Simulation summary

* ilmenite-type sodium niobium oxide (R-3, rhombohedral), under uniaxial strain of +2% in the [11-20] direction: PBE volume per atom 13.4 Å^3/atom [lab value: unstrained NaNbO3 (R-3): volume 12.83 Å³/atom (diffraction)]
* ordered W₀.₅Mo₀.₅O₂ (P-6m2, hexagonal): PBEsol harmonic average of the effective mass of holes over crystal directions 0.530 mₑ
* columbite titania, under uniaxial strain of +0.8% in the [001] direction: GFN1-xTB (tight binding) harmonic average of the effective mass of holes over crystal directions 1.144 mₑ, strain energy Es 0.417 meV/atom, uniaxial stress (+ tensile, − compressive) 1.798 GPa [lab value: unstrained TiO2 (anatase, I41/amd): hole mass 0.8 m_e (298 K)]
* In₂CuCoLi₄ (R3m, rhombohedral), -0.75% equibiaxial strain in (11-20): PBEsol lattice parameter along the a axis 4.326 angstrom, unit-cell edge length c 21.34 angstrom, density 5.439 g/cm³, avg. NN distance rNN 2.616 angstrom, shortest In–X distance (X in the first shell) 2.592 angstrom, d_max from In to its first coordination shell 3.126 angstrom
* SrSeO4 (F-43m): SevenNet-l3i5 (machine-learned potential) volume per atom 17.8 Å^3/atom [lab value: SrSeO4 (P21/c): volume 14.52 Å³/atom (diffraction)]
* Na (Im-3m), at 4 GPa: PW91 volume per atom 27.4 Å^3/atom [lab value: Na (Im-3m) at ambient pressure: volume 39.49 Å³/atom (293 K, diffraction)]
* CdS (P63mc), on the lattice of CdSe: PBE Hill-averaged shear modulus GH 18.38 GPa, polycrystalline Young's modulus (Hill) 45.11 GPa, C11 53.97 GPa, C12 17.21 GPa, C13 12.10 GPa [lab value: unstrained CdS (P63mc): Young's modulus 45 GPa, C11 86.5 GPa, C13 51 GPa; unstrained CdS (hexagonal, P63mc): shear modulus 15 GPa (293 K, polycrystal average from single-crystal data); unstrained CdS (wurtzite, P63mc): C12 58.1 GPa (300 K)]
* ordered Mg₀.₅Zn₀.₅O (R-3m, rhombohedral): mBJ computed energy band gap 3.92 eV [lab value: Mg0.5Zn0.5O (alloy): band gap 4.5 eV (film)]
* YGe₂SbSe₅ (P3m1, trigonal): HSE06 computed energy band gap 1.02 eV
* Ti2GaAl (Pmmm), +2% biaxial strain in the (001) plane, other dimensions held: LDA near-Fermi-level density of states (DOS, window half-width ≈ 0.2 eV) 0.879 states/eV per atom
* cubic perovskite barium germanate (Pm-3m, cubic), P = 4 GPa: r2SCAN lattice parameter along the a axis 3.890 angstrom, density 7.275 g/cm³, avg. NN distance rNN 2.106 angstrom, shortest Ge–X distance (X in the first shell) 1.945 angstrom, d_max from Ge to its first coordination shell 1.945 angstrom, volumetric strain -2.290 % [lab value: BaGeO3 (hexagonal) at ambient pressure: density 4.73 g/cm³]
* ZnCdLi₂F₆ (R3, rhombohedral): HSE06@PBE computed direct band gap 6.292 eV
* GeSiN2O (Cm), +2.4% uniaxial strain along [001]: PET-OMAD-S (machine-learned potential) strain energy Es 5.881 meV/atom, uniaxial stress (+ tensile, − compressive) 6.207 GPa
* MoSTe, 2D form, under an in-plane biaxial strain of +3%: PET-MAD-S 1.6 (machine-learned potential) frequency of the lowest Γ-point optical mode (negative values denote imaginary frequencies) 155.4 cm-1
* Zn₄HgSe₄Te (Imm2, orthorhombic), -2.4% equibiaxial strain in (001): r2SCAN computed direct band gap 0.741 eV
* ZrNI (R-3m), -1% biaxial strain in the (0001) plane: PBE+D3(BJ) strain perpendicular to the (0001) plane 0.548 %
* PtSe₂ (platinum diselenide), 2D form, under an in-plane biaxial strain of -2%: PBE conduction band minimum below the vacuum level 4.27 eV
* PbBa (Cmcm, orthorhombic): PBEsol volume per atom 40.3 Å^3/atom
* Cd3Y2In3 (P-6m2): LDA computed energy band gap 0.00 eV
* Bi₂CuO₆ (P4₂/mnm, tetragonal): SevenNet-l3i5 (machine-learned potential) C44 16.64 GPa, VRH Poisson's ratio 0.384, vL (polycrystal) 4.513 km/s, transverse acoustic velocity vT in polycrystalline form 1.955 km/s, Debye temperature ΘD from the average sound velocity 276.3 K
* Mo₂WTaSi₈ (Cmm2, orthorhombic): PBE+rVV10L near-Fermi-level density of states (DOS, window half-width ≈ 0.4 eV) 0.241 states/eV per atom
* Ta₂O₅ (tantala) (Pmmn, orthorhombic), -2.25% equibiaxial strain in (100): PBE me* 0.41 mₑ
* ordered CoGe₀.₅Si₀.₅ (Pmn2₁, orthorhombic): PBE near-Fermi-level density of states (DOS, window half-width ≈ 0.2 eV) 0.528 states/eV per atom, spin polarisation in the vicinity of the Fermi level -24.13 %, largest local spin magnetic moment μ_spin 0.368 Bohr magnetons
* WS₂ (tungsten disulphide), 2D form, under an in-plane biaxial strain of +2%: revPBE computed energy band gap 1.29 eV
* SrHfO3 (Imma): AM05 (remark: doubtful) harmonic average of the effective mass of holes over crystal directions 2.157 mₑ
* Ge₂Sn₃SiN₈ (Pm, monoclinic), +1.5% (100) biaxial strain, out-of-plane dimension fixed: r2SCAN avg. NN distance rNN 1.877 angstrom, shortest N–X distance (X in the first shell) 1.739 angstrom, d_max from N to its first coordination shell 2.105 angstrom
* Hf₂Sr₂SiCl₅ (Immm, orthorhombic), -0.5% equibiaxial strain in (010): PBE computed energy band gap 0.00 eV
* NbTiSr₂O₆ (I4/m, tetragonal), +1% equibiaxial strain in (001): SevenNet-0 (machine-learned potential) strain energy Es 2.019 meV/atom, average of the two in-plane principal stresses (tension taken as positive) 2.498 GPa
* GaAlPSb (Pmm2): PBEsol B0 66 GPa
* AlB₃N₃P (Pmm2, orthorhombic), P = 1.5 GPa: LDA computed energy band gap 1.16 eV
* Ag₂S (silver sulphide) (Cmcm, orthorhombic): PBEsol+U (remark: doubtful: it relaxed to a cell whose proportions differ from the given one's by over 8%) Hill-averaged shear modulus GH 9.41 GPa, polycrystalline Young's modulus (Hill) 25.76 GPa, VRH Poisson's ratio 0.368, vL (polycrystal) 2.529 km/s, transverse acoustic velocity vT in polycrystalline form 1.155 km/s
* 2H-silicon carbide (P6₃mc, hexagonal): HSE06@PBE computed direct band gap 5.071 eV [lab value: SiC (cubic, F-43m): smallest direct gap 6.0 eV (300 K)]